Simulation summary

Crystal; Symmetry; System; Theory; Remark; Result; measured
monoclinic Ga₄N₃F₃; C2, No. 5; -; DFT-PBEsol; -; volume per atom 11 Å^3/atom; -
hexagonal samarium monotelluride (SmTe); P6₃/mmc, No. 194; from an initial WZ structure; PET-OMat-S (machine-learned potential); -; volume per atom 38 Å^3/atom; -
tetragonal MgCdO₂; P4/mmm, No. 123; -; DFT (LDA); -; volume per atom 11 Å^3/atom; -
CuAu-ordered InGaP2; P-4m2; +0.75% uniaxial strain along [110]; GFN1-xTB (tight binding); without LO-TO splitting; top zone-centre optical mode 334 cm^-1; unstrained InGaP2 (alloy, F-43m): highest zone-centre phonon = 372 cm⁻¹ (infrared transmission)
cubic silver (Ag); Im3̄m, No. 229; -; DFT-PBEsol; -; "density ρ 10.67 g/cm^3; mean nearest-neighbor separation 2.794 Å; cell parameter a 3.226 Å; minimum distance from Ag to any other atom 2.794 Å"; Ag (cubic close-packed, Fm-3m): density = 10.5 g/cm³
tetragonal Al₃As₂Sb; I4̄m2, No. 119; -; DFT-PBEsol; doubtful; volume per atom 25 Å^3/atom; -
cubic cesium lead fluoride (CsPbF₃); Pm3̄m, No. 221; constrained to the CsCaF₃ lattice; DFT-PBEsol; -; "mean nearest-neighbor separation 2.432 Å; average distance from the Pb site to its 6 nearest neighbors 2.246 Å"; -
TiNbO4; I-4m2; +4.5% uniaxial strain along [001], other dimensions held; DFT-PBEsol; -; "D(E) averaged from about 0.2 eV below to about 0.2 eV above EF 0.620 states/eV per atom; spin polarization near the Fermi level 74.52 %; largest local spin magnetic moment μ_spin 0.466 μB; energy difference ΔE with respect to the unstrained lattice 10.73 meV/atom; σ_uniaxial (tensile > 0) 6.781 GPa"; -
orthorhombic InGaTe₂; I222, No. 23; -; BLYP; doubtful: the gap is so narrow that the bands may be crossed or inverted; calculated band gap 0.1 eV; -
monoclinic sodium indate (NaInO₂); C2/m, No. 12; constrained to the NaFeO₂ lattice; DFT-PBE; -; electron effective mass m* 0.31 m_e; -
β-silicon nitride; -; +1% [0001] uniaxial strain; non-SCC DFTB (tight binding); -; volume per atom 11 Å^3/atom; unstrained Si3N4 (P63/m): volume = 10.39 Å³/atom (200 K, diffraction)
B2 ruthenium aluminide; -; -1.2% biaxial strain parallel to (001); DFT-PBE; without LO-TO splitting; top zone-centre optical mode 317 cm^-1; -